DFT results

When Ga₂GeO₇Si [Cm, #8] is calculated with DFT (PBE), the calculated density is 4.634 g cm⁻³, the mean nearest-neighbour (NN) spacing is 1.729 angstrom, the length of lattice vector a is 6.584 angstrom, the lattice constant b is 8.118 angstrom, the c is 4.996 angstrom and the lattice angle β of the conventional cell is 109.1 °.
When gamma-Ge₃N₄ is calculated with DFT (PBE), the calculated density is 6.337 g cm⁻³, the mean nearest-neighbour (NN) spacing is 1.945 angstrom, the length of lattice vector a is 8.312 angstrom and the mean first-shell distance ⟨R⟩ for the Ge site is 1.989 angstrom. Experimentally, it has a density of 6.57 g/cm³ (γ, spinel) and a = 8.213 Å (powder, X-ray diffraction).
We ran DFT (PBE) on murdochite-type Mg₆MnO₈ and found that its calculated density is 3.610 g cm⁻³, its mean nearest-neighbour (NN) spacing is 2.029 angstrom, its length of lattice vector a is 8.457 angstrom and its average of the 6 shortest interatomic distances from the Mg site is 2.120 angstrom. In the lab, it shows a = 8.38 Å (ordered defect NaCl superlattice, cubic).
We ran DFT (PBEsol) on Dy2O3 [P-3m1] and found that its calculated density is 9.361 g cm⁻³, its mean nearest-neighbour (NN) spacing is 2.262 angstrom, its length of lattice vector a is 3.648 angstrom, its c is 5.742 angstrom and its average of the 7 shortest interatomic distances from the Dy site is 2.356 angstrom. Experimentally, Dy2O3 (bcc, Ia-3) has a density of 8.15 g/cm³.
We ran r2SCAN meta-GGA on HfZrSe2Te2 [P2/m] and found that its calculated density is 6.327 g cm⁻³, its mean nearest-neighbour (NN) spacing is 2.748 angstrom, its length of lattice vector a is 6.735 angstrom, its lattice constant b is 3.901 angstrom, its c is 6.833 angstrom and its lattice angle β of the conventional cell is 93.33 °.
We ran r2SCAN meta-GGA on fluorite-type GeO₂ and found that its calculated density is 6.468 g cm⁻³, its mean nearest-neighbour (NN) spacing is 2.059 angstrom, its length of lattice vector a is 4.754 angstrom and its minimum nearest-neighbour distance for Ge is 2.059 angstrom. Measurements on GeO2 (phase not stated) find a density of 4.228 g/cm³ (298 K).
When CaFeH₆Mg [F-43m, #216] ((110)-plane biaxial strain: -1.5%) is calculated with DFT (PBEsol), the calculated density is 2.914 g cm⁻³, the mean nearest-neighbour (NN) spacing is 1.740 angstrom, the smallest first-neighbour distance of calcium is 2.317 angstrom, the longest Ca–neighbour distance in the first coordination sphere is 2.372 angstrom and the relative change in the (110) interplanar spacing is 0.891 %.
When Cu2O [Pn-3m] (+2.4% biaxial strain in the (001) plane) is calculated with DFT (PBEsol), the calculated density is 6.176 g cm⁻³, the mean nearest-neighbour (NN) spacing is 1.844 angstrom, the smallest first-neighbour distance of copper is 1.844 angstrom, the longest Cu–neighbour distance in the first coordination sphere is 1.844 angstrom and the relative change in the (001) interplanar spacing is -4.314 %. Experiment gives unstrained Cu2O (cubic, Pn-3m) a density of 6 g/cm³ (298 K).
We ran DFT (PBEsol) on cubic O₃PbTi and found that its calculated density is 8.366 g cm⁻³, its mean nearest-neighbour (NN) spacing is 2.121 angstrom, its length of lattice vector a is 3.918 angstrom and its average of the 6 shortest interatomic distances from the Ti site is 1.959 angstrom. When it is measured, a = 3.96 Å (cubic perovskite). When O3PbTi (macedonite, tetragonal perovskite, P4mm) is measured, the density is 7.82 g/cm³.
When PtS₂Se₂Ti [P-3m1, #164] is calculated with PBE+D3(BJ), the calculated density is 6.715 g cm⁻³, the mean nearest-neighbour (NN) spacing is 2.468 angstrom, the length of lattice vector a is 3.533 angstrom, the c is 10.64 angstrom and the average of the 6 shortest interatomic distances from the Ti site is 2.552 angstrom.
We ran DFT-LDA on Al₂CoIr [P4/mmm, #123] and found that its calculated density is 10.44 g cm⁻³, its mean nearest-neighbour (NN) spacing is 2.481 angstrom, its length of lattice vector a is 2.903 angstrom, its c is 5.760 angstrom and its average of the 8 shortest interatomic distances from the Ir site is 2.563 angstrom.
When AlCuNi [P3m1, #156] is calculated with DFT (PBEsol), the calculated density is 6.871 g cm⁻³, the mean nearest-neighbour (NN) spacing is 2.458 angstrom, the length of lattice vector a is 2.644 angstrom, the c is 5.956 angstrom and the average of the 12 shortest interatomic distances from the Ni site is 2.558 angstrom.
When cubic CaO₃V [Pm-3m, #221] is calculated with DFT (PBE), the calculated density is 4.220 g cm⁻³, the mean nearest-neighbour (NN) spacing is 2.055 angstrom, the length of lattice vector a is 3.796 angstrom and the average of the 6 shortest interatomic distances from the V site is 1.898 angstrom. When it is measured, a = 3.76 Å (cubic perovskite). When CaO3V (perovskite type, Pnma) is measured, the density is 4.291 g/cm³ (X-ray cell volume).
When Al₃Cu [P4/mmm, #123] is calculated with r2SCAN meta-GGA, the calculated density is 4.112 g cm⁻³, the mean nearest-neighbour (NN) spacing is 2.640 angstrom, the length of lattice vector a is 2.769 angstrom, the c is 7.609 angstrom and the average of the 12 shortest interatomic distances from the Cu site is 2.654 angstrom.
We ran DFT (PBE) on O₆Sr₂TiZr [P4mm, #99] and found that its calculated density is 5.015 g cm⁻³, its mean nearest-neighbour (NN) spacing is 2.094 angstrom, its length of lattice vector a is 5.696 angstrom, its c is 4.187 angstrom and its average of the 4 shortest interatomic distances from the Sr site is 2.697 angstrom.
We ran DFT (PBEsol) on CaMnIrP2 [I-4m2] and found that its calculated density is 7.660 g cm⁻³, its mean nearest-neighbour (NN) spacing is 2.450 angstrom, its length of lattice vector a is 3.963 angstrom, its c is 9.640 angstrom and its average of the 4 shortest interatomic distances from the Ir site is 2.295 angstrom.
When C₄VZr₅ [P-3m1, #164] is calculated with DFT (PBEsol), the calculated density is 6.325 g cm⁻³, the mean nearest-neighbour (NN) spacing is 2.218 angstrom, the length of lattice vector a is 3.246 angstrom, the c is 15.97 angstrom and the mean first-shell distance ⟨R⟩ for the Zr site is 2.256 angstrom.
When L12 MnPd₃ [Pm-3m, #221] is calculated with DFT (PBEsol), the calculated density is 10.85 g cm⁻³, the mean nearest-neighbour (NN) spacing is 2.725 angstrom, the length of lattice vector a is 3.854 angstrom and the average of the 12 shortest interatomic distances from the Pd site is 2.725 angstrom.
We ran DFT (PBE) on Mo [I4/mmm, #139] and found that its calculated density is 9.873 g cm⁻³, its mean nearest-neighbour (NN) spacing is 2.637 angstrom, its length of lattice vector a is 2.637 angstrom, its c is 4.642 angstrom and its average of the 12 shortest interatomic distances from the Mo site is 2.864 angstrom. In experiments on Mo (Im-3m), the density is 10.1 g/cm³ (293 K).
When GeNb₂Si₃Zr₂ [Pm, #6] is calculated with DFT (PBEsol), the calculated density is 6.477 g cm⁻³, the mean nearest-neighbour (NN) spacing is 2.627 angstrom, the length of lattice vector a is 4.754 angstrom, the lattice constant b is 3.680 angstrom, the c is 7.696 angstrom and the lattice angle β of the conventional cell is 90.47 °.
We ran DFT (PBE) on HfO₆Pb₂Ti [Pmm2, #25] and found that its calculated density is 8.730 g cm⁻³, its mean nearest-neighbour (NN) spacing is 2.052 angstrom, its length of lattice vector a is 4.060 angstrom, its lattice constant b is 8.015 angstrom, its c is 4.307 angstrom and its average of the 5 shortest interatomic distances from the Hf site is 2.064 angstrom.
We ran DFT (PBEsol) on MnOSrTe [Cmcm, #63] and found that its calculated density is 5.311 g cm⁻³, its mean nearest-neighbour (NN) spacing is 2.289 angstrom, its length of lattice vector a is 4.433 angstrom, its lattice constant b is 19.62 angstrom, its c is 4.115 angstrom and its average of the 3 shortest interatomic distances from the Mn site is 2.014 angstrom.
When CHf₄N₃ [Pm-3m, #221] ((001)-plane biaxial strain: -1%) is calculated with r2SCAN meta-GGA, the calculated density is 13.83 g cm⁻³, the mean nearest-neighbour (NN) spacing is 2.248 angstrom, the smallest first-neighbour distance of nitrogen is 2.248 angstrom, the longest N–neighbour distance in the first coordination sphere is 2.280 angstrom and the relative change in the (001) interplanar spacing is 0.409 %.
When Pd₂Si₃ [P-3m1, #164] is calculated with DFT (PBE), the calculated density is 6.153 g cm⁻³, the mean nearest-neighbour (NN) spacing is 2.488 angstrom, the length of lattice vector a is 4.016 angstrom, the c is 5.739 angstrom and the average of the 7 shortest interatomic distances from the Pd site is 2.543 angstrom.
When Al₃CoNiRu [P4mm, #99] is calculated with DFT (PBE), the calculated density is 6.643 g cm⁻³, the mean nearest-neighbour (NN) spacing is 2.518 angstrom, the length of lattice vector a is 2.955 angstrom, the c is 8.580 angstrom and the average of the 14 shortest interatomic distances from the Co site is 2.685 angstrom.
We ran DFT (PBE) on Ge2Sn [P3m1] and found that its calculated density is 5.242 g cm⁻³, its mean nearest-neighbour (NN) spacing is 2.598 angstrom, its length of lattice vector a is 4.265 angstrom, its c is 21.23 angstrom and its average of the 4 shortest interatomic distances from the Sn site is 2.699 angstrom.
We ran DFT (PBE) on AgNbO₃ [R3c, #161] and found that its calculated density is 6.564 g cm⁻³, its mean nearest-neighbour (NN) spacing is 2.005 angstrom, its length of lattice vector a is 5.576 angstrom, its c is 14.03 angstrom and its average of the 6 shortest interatomic distances from the Ag site is 2.590 angstrom. In the lab, AgNbO3 (perovskite type) shows a density of 6.782 g/cm³ (X-ray cell volume).
When Al₂Ir [I4/mmm, #139] is calculated with r2SCAN meta-GGA, the calculated density is 9.634 g cm⁻³, the mean nearest-neighbour (NN) spacing is 2.622 angstrom, the length of lattice vector a is 3.243 angstrom, the c is 8.072 angstrom and the average of the 14 shortest interatomic distances from the Ir site is 2.824 angstrom.
When AlB₂Sb₃ [Amm2, #38] is calculated with rVV10, the calculated density is 4.302 g cm⁻³, the mean nearest-neighbour (NN) spacing is 2.234 angstrom, the length of lattice vector a is 7.720 angstrom, the lattice constant b is 3.926 angstrom, the c is 21.08 angstrom and the mean first-shell distance ⟨R⟩ for the Sb site is 2.201 angstrom.
We ran rev-vdW-DF2 on SnTe [Pnma, #62] and found that its calculated density is 6.366 g cm⁻³, its mean nearest-neighbour (NN) spacing is 2.977 angstrom, its length of lattice vector a is 12.30 angstrom, its lattice constant b is 4.492 angstrom, its c is 4.652 angstrom and its minimum nearest-neighbour distance for Sn is 2.977 angstrom. Experiment gives SnTe (β, cubic, Fm-3m) a density of 6.445 g/cm³.
We ran DFT (PBEsol) on CuInOTe [Pmm2, #25] and found that its calculated density is 6.553 g cm⁻³, its mean nearest-neighbour (NN) spacing is 2.236 angstrom, its length of lattice vector a is 3.806 angstrom, its lattice constant b is 4.008 angstrom, its c is 5.349 angstrom and its average of the 2 shortest interatomic distances from the In site is 2.137 angstrom.
When BaO₃Ta [Pm-3m, #221] is calculated with DFT (PBEsol), the calculated density is 8.937 g cm⁻³, the mean nearest-neighbour (NN) spacing is 2.211 angstrom, the length of lattice vector a is 4.083 angstrom and the average of the 6 shortest interatomic distances from the Ta site is 2.041 angstrom.